tetragonal Yb2VO4 (P42/ncm) by HSE06 => magnetic moment 0.14 μB/atom
tetragonal Sr2FeSbO6 (I4/m) by r2SCAN => magnetic moment 0.00 μB/atom
A15 V3Ge (Pm-3n) by PBE => magnetic moment 0.00 μB/atom
tetragonal Ba2YHO3 (P4/nmm) by r2SCAN => magnetic moment 0.00 μB/atom
cubic K3AgO (Pm-3m) by r²SCAN+rVV10 => magnetic moment 0.00 μB/atom
tetragonal CsRb2P7 (P41) by HSE06 => magnetic moment 0.00 μB/atom
rhombohedral NaRuF6 (R-3) by r2SCAN => magnetic moment 0.00 μB/atom
monoclinic SrCaHf2O6 (P21/m) by r2SCAN => magnetic moment 0.00 μB/atom
monoclinic TiSiP2N6 (C2/c) by r2SCAN => magnetic moment 0.00 μB/atom
orthorhombic CuCrO3 (Pnma) by r²SCAN+U => magnetic moment 0.20 μB/atom
monoclinic Bi2NiMnO6 (bismuth nickel manganese oxide) (P21/c) by r²SCAN+U => magnetic moment 0.50 μB/atom [measured: Bi2NiMnO6 (monoclinic rock-salt ordered double perovskite, C2): saturation moment per atom 0.41 μB (ceramic, 5 K, SQUID magnetometry)]
CaMoF6 (P42/nnm) by r²SCAN+U (remark: the magnetic order is undecided) => magnetic moment 0.00 μB/atom